r²SCAN predicts that LiZn2ScSe4 in I-42m (at 0.5 GPa) has a change in cell volume of -1.001 %.
r²SCAN predicts that BeHgGeS4 in I-4 has an electron band mass of 0.21 m₀.
r²SCAN gives As1 Ga5 Sb4 in I-4m2 (with the lattice vectors of In5AsSb4) a density of electronic states g(E) within roughly 0.2 eV on either side of the Fermi level of 0.039 states/eV per atom.
AM05 predicts that TaTi2InB in P4/mmm has a density of electronic states g(E) within roughly 0.2 eV on either side of the Fermi level of 0.688 states/eV per atom.
r²SCAN gives As2 B5 N3 in Imm2 (remark: doubtful) a RI at 589 nm of 2.768.
LDA gives In1 O4 Ta1 in C2/m (+1.5% axial strain in the [010] direction) a strain energy per atom of 2.198 meV per atom and a longitudinal stress in uniaxial tension (+) or compression (−) of 3.508 GPa.
optB88-vdW gives Ni1 Sn4 in I4/mmm ((001)-plane biaxial strain: +1.2%) a density of electronic states g(E) within roughly 0.2 eV on either side of the Fermi level of 0.525 states/eV per atom, a strain energy per atom of 2.595 meV per atom and a mean in-plane stress (negative in compression) of 1.455 GPa.
GAM gives Mg4 Se1 Te3 in Cmmm a formation energy from the elements of -0.35 eV atom⁻¹.
HSE06 predicts that Ag1 Ca2 Ga1 in Fm-3m has a volume per atom of 25.5 Å³ per atom.
rVV10 predicts that Br2 Cl4 Pd1 Se2 in P-1 has a bulk elastic modulus of 15 GPa.
r²SCAN predicts that Th3N4 in R-3m has a volume per atom of 17.0 Å³ per atom. Experiment gives it a volume of 16.96 Å³/atom (diffraction).
r²SCAN gives Al2 As1 In4 N5 in P3m1 a computed band gap of 0.00 eV.